Simulation summary

rhombohedral Cu3 Ga1 Li2 (R$\bar{3}$m)
functional: r²SCAN
mean atomic volume: 13.8 Å³/atom

hexagonal Ni1 P1 Sm1(10$\bar{1}$4) (P6$_3$/mmc)
functional: the study of adsorption in HSE06 (starting from r2SCAN's structures)
E$_{ads}$ of COOH (HSE06): -2.37 eV
HSE06 adsorption energy difference (COOH minus HCOO): 0.739 eV
E$_{ads}$ of HCOO (HSE06): -3.11 eV

tetragonal Cu3 Ge1 Se4 (I$\bar{4}$2m)
functional: r2SCAN+rVV10
E$_{form}$: -0.30 eV per atom

Hf7Sn8NbF48 (I4/mmm)
functional: r2SCAN0
remark: the magnetic order is undecided
magnetic moment: 0.02 μB per atom

HfPS (Immm)
functional: HSE
computed energy band gap: 0.00 eV

orthorhombic C4 Nb1 Ti3 (Cmmm)
functional: r2SCAN+rVV10
rigidity modulus: 211 GPa
Young's modulus of elasticity: 506 GPa
experiment: Ti0.75Nb0.25C (alloy, Fm-3m): Young's modulus 497 GPa (nanoindentation)

orthorhombic B2 Ca1 Ga2 O7 (Cmcm)
functional: r²SCAN
calculated density: 3.94 g/cm3
decomposition energy (negative if stable): 30 meV/atom
atomization energy per atom: 5.89 eV per atom

tetragonal As1 Sc1 Se1 (P4/nmm), neutral Se vacancy, Se-rich
functional: r²SCAN
E$_f$: 2.00 eV

tetragonal Al2 Si1 Te1 (I$\bar{4}$2d)
functional: r²SCAN
rigidity modulus: 33 GPa
Young's modulus of elasticity: 83 GPa

Ruddlesden-Popper Ba$_2$ZrO$_4$
functional: GGA-PBEsol
bulk modulus K: 118 GPa

rhombohedral Bi15 Hf1 S48 Sc16 (R3)
functional: r²SCAN
remark: the magnetic order is undecided
magnetic moment: 0.01 μB per atom

rhombohedral Al3 N1 O3 (R$\bar{3}$m)
functional: r²SCAN
rigidity modulus: 150 GPa
Young's modulus of elasticity: 370 GPa
experiment: Al3 N1 O3 (spinel, Fd-3m): Young's modulus 330 GPa (298 K)

tetragonal Ga2 Pd5 Y1(001) (I4/mmm)
functional: RPA, on RPBE's structures
E$_{ads}$^RPA(CO): -0.04 eV

monoclinic O6 Ru1 Y2 (P2$_1$/c)
functional: r2SCAN+rVV10
calculated density: 5.53 g/cm3
decomposition energy (negative if stable): 85 meV/atom
atomization energy per atom: 6.21 eV per atom

tetragonal Cu1 In4 Li1(001) (I4/mcm)
functional: r²SCAN
surface energy σ: 0.52 J/m^2

afwillite (Ca$_3$Si$_2$O$_6$(OH)$_2$·2H$_2$O)
functional: HSE
computed minimum direct band gap: 6.63 eV

monoclinic Nb3 O8 V1 (Cm)
functional: r2SCAN+U
mean atomic volume: 13.3 Å³/atom

rhombohedral In3 S6 Sc1 (R$\bar{3}$), elements: metals
functional: r2SCAN+rVV10
minimum site-exchange energy of two unlike atoms: 0.15 eV

Zn7Ta8WO28 (P1)
functional: r²SCAN
remark: the magnetic order is undecided
magnetic moment: 0.05 μB per atom

HfZrN2 (R-3m), (10-14) surface
functional: r²SCAN
non-dissociative H$_2$ adsorption energy with the r2SCAN functional: -0.19 eV

orthorhombic Co1 O6 Tb3 (Cmc2$_1$)
functional: r²SCAN
remark: 4f moments left out
largest local moment: 2.70 μB
saturation magnetization: 0.35 T
ferromagnetic stabilization energy relative to the lowest competing magnetic order: 1 meV per magnetic atom

triclinic Li1 Mo1 S2 (P$\bar{1}$)
functional: DD-RSH-CAM with spin-orbit coupling
computed excess of the smallest direct bandgap over the fundamental bandgap at the DD-RSH-CAM level: 0.03 eV

trigonal I1 Ir1 Pr1 (P$\bar{3}$m1)
functional: r2SCAN+rVV10
mean atomic volume: 31.2 Å³/atom

trigonal ordered InSe$_{0.5}$S$_{0.5}$(0001) (P3m1)
functional: r2SCAN+rVV10
surface energy σ: 0.08 J/m^2

monoclinic Ba2 S8 Zr3(31$\bar{1}$) (C2/m)
functional: r2SCAN+rVV10
ionisation energy: 5.92 eV

orthorhombic Cu1 K2 Nb1 Se4 (Fddd)
functional: DD-r2SCANH with spin-orbit coupling
computed energy band gap: 3.10 eV

PbGe7 (P-43m), (110) surface
functional: DFT-LDA
surface energy σ: 0.89 J/m^2

tetragonal Gd1 Ge2 Ni2(105) (I4/mmm)
functional: r²SCAN
electron work function: 3.86 eV

tetragonal Ac1 Al12(411) (I4/mmm)
functional: r²SCAN
surface energy σ: 0.98 J/m^2

monoclinic O6 Sn1 Ta2 (C2/c)
functional: r²SCAN
E$_{form}$: -2.74 eV per atom

orthorhombic Ag3 Pt7(113) (Amm2)
functional: r²SCAN
surface energy σ: 1.58 J/m^2

triclinic Ba8 Bi8 In8 O48 Sr7 Zn1(1$\bar{1}$1) (P1)
functional: r²SCAN
remark: may be polar
surface energy σ: 1.04 J/m^2